Simulation summary

Formula; Symmetry; Theory; Result; measured
SrAlSiH; P3m1; r2SCAN meta-GGA; computed direct band gap 1.50 eV; -
Be2SnSiP4; I-4; HSE06 hybrid DFT; computed direct band gap 1.92 eV; -
Ga2SiTe; I-42d; HSEsol; "computed direct band gap 1.46 eV; bandgap calculated with spin–orbit coupling (SOC) 1.17 eV; crystal density 4.85 g/cm^3; signed distance to the hull of all other phases (positive above) 29 meV/atom"; -
Nb3W(PO4)6; R3; HSE06 hybrid DFT; computed direct band gap 0.27 eV; -
La3ScO6; Ia-3; HSE06 hybrid DFT; "computed direct band gap 4.21 eV; bandgap calculated with spin–orbit coupling (SOC) 3.96 eV; crystal density 5.60 g/cm^3; signed distance to the hull of all other phases (positive above) 108 meV/atom"; -
double perovskite La2MgSnO6; -; HSE06 hybrid DFT; computed direct band gap 6.02 eV; -
chalcostibite CuSbS2; -; HSE06 hybrid DFT; computed direct band gap 1.67 eV; smallest direct gap = 1.41 eV (orthorhombic chalcostibite, powder, UV-VIS-NIR diffuse reflectance)
LiSbO2; C2/c; HSE06 hybrid DFT; computed direct band gap 3.22 eV; -